Calculated properties

With rVV10, we obtain for ordered PtSSe0.5Te0.5 [Pm] (sheared by +1.5% between the [010] and [100] axes) (remark: without LO-TO splitting) a highest zone-center phonon frequency of 278 cm-1.
With DFT-PBEsol, we obtain for Ni2CuAl [Pmmm] an energy relative to the P4/mmm structure of 48.64 meV/atom, a Poisson's ratio (Hill average) of 0.322, a longitudinal speed of sound in a polycrystal of 6.106 km/s, a transverse speed of sound in a polycrystal of 3.130 km/s and an elastic Debye temperature of 466.4 K.
With r2SCAN+SOC, we obtain for YPb2 [Cmcm] ((100) in-plane biaxial strain of +1.5%) an energy relative to the unstrained cell of 2.885 meV/atom and a mean in-plane stress, positive in tension of 1.140 GPa.
Calculations on ZnO [R3m] (+1.5% uniaxial strain along [0001]) with PBEsol on HSE06 bands with spin–orbit coupling yield an electron mobility at 300 K (mean over directions) of 368.2 cm²/(V s) and an electron mobility at 300 K (along the stress) of 376.9 cm²/(V s). Experimentally, unstrained ZnO (adamantine, P63mc) has an electron mobility of 200 cm²/(V s) (300 K, Hall mobility).
With DFT-HSE06, we obtain for BaGeF [R-3m] (remark: doubtful: it includes the strain energy of another functional's geometry) a formation energy of -2.26 eV/atom.
Calculations on pyrochlore lutetium titanate (under 1.5 GPa pressure) with MACE-MPA-0 (machine-learned potential) yield a volume of 11.4 Å³/atom.
Calculations on Ca2InSn [P4/mmm] with DFT (LDA) yield a calculated band gap of 0.00 eV.
Calculations on KBr2 [C2/m] with DFT-HSE06 yield a formation energy of -1.31 eV/atom.
Calculations on In2Ga3Sb5 [I-4m2] with DFT-HSE06 yield a volume of 31.3 Å³/atom.
Calculations on ordered Cd0.625Hg0.375S [P3m1] with WC (remark: doubtful: it includes the strain energy of another functional's geometry) yield a formation energy of -0.52 eV/atom.
With DFT-PBEsol, we obtain for Be3Zn2SeTe4 [R3m] a lattice constant a of 4.035 Å, a lattice constant c of 49.42 Å, a density of 5.343 g/cm³, a mean distance to the nearest neighbour of 2.405 Å, a shortest distance from Zn to its first shell of neighbours of 2.464 Å and a longest distance from Zn to its first shell of neighbours of 2.622 Å.
With DFT-HSE06, we obtain for NbFe2In [Fm-3m] (remark: without LO-TO splitting) a highest zone-center phonon frequency of 280 cm-1.
Calculations on ordered Sc0.2Ga0.8N [I-4m2] with MS-PBEl yield a calculated band gap of 1.79 eV.
Calculations on TiSnS2Se2 [Imm2] (at the lattice parameters of ZrSnS2Se2) with DFT-r2SCAN yield a mean distance to the nearest neighbour of 2.502 Å and a mean distance from the Ti site to its 6 nearest neighbours of 2.556 Å.
Calculations on 1T-silicon ditelluride ((0001) plane strained biaxially by +2.4%, remaining dimensions unchanged) with rVV10 (remark: without LO-TO splitting) yield a highest zone-center phonon frequency of 269 cm-1.
With DFT-r2SCAN, we obtain for TaW3Mo2 [Cmm2] a lattice constant a of 3.179 Å, a lattice constant b of 4.514 Å, a lattice constant c of 13.46 Å, a density of 15.89 g/cm³ and a mean distance to the nearest neighbour of 2.727 Å.
Calculations on HfMo4Se10 [P-3m1] (on the lattice of HfSn4Se10) with TASK yield a net magnetic moment of 0.53 μB/atom.
With DFT-PBEsol, we obtain for KAgSe [P63/mmc] (remark: doubtful: the gap is so narrow that the bands may be crossed or inverted) a calculated band gap of 0.05 eV.
With DFT-PBEsol, we obtain for Cu3AsS4 [P-43m] ((001) in-plane biaxial strain of +2.4%) a volume of 18.1 Å³/atom. As measured, unstrained Cu3AsS4 (Pmn21) has a volume of 18.46 Å³/atom (diffraction).
With DFT (LDA), we obtain for MoFe5 [C2/m] a net magnetic moment of 1.61 μB/atom.
With DFT (LDA), we obtain for SbTe5 [P2/m] (+3% biaxial strain in the (001) plane) a density of states within about 0.2 eV of the Fermi level of 0.616 states/eV per atom and a mean in-plane stress, positive in tension of 1.040 GPa.
Calculations on L12 MnNi3 [Pm-3m] (uniaxial [001] strain of -2%) with DFT-PBEsol (remark: without LO-TO splitting) yield a highest zone-center phonon frequency of 308 cm-1.
Calculations on NiAu2CuSn2 [Immm] (under 8 GPa pressure) with DFT-r2SCAN yield a lowest optical phonon at the zone centre (negative if imaginary) of 56.54 cm⁻¹.
Calculations on In3SbSe2 [I4/mmm] with DFT-r2SCAN yield an elastic constant C33 of 126.1 GPa, an elastic constant C44 of 20.89 GPa, a Poisson's ratio (Hill average) of 0.304, a longitudinal speed of sound in a polycrystal of 3.675 km/s, a transverse speed of sound in a polycrystal of 1.951 km/s and an elastic Debye temperature of 218.7 K.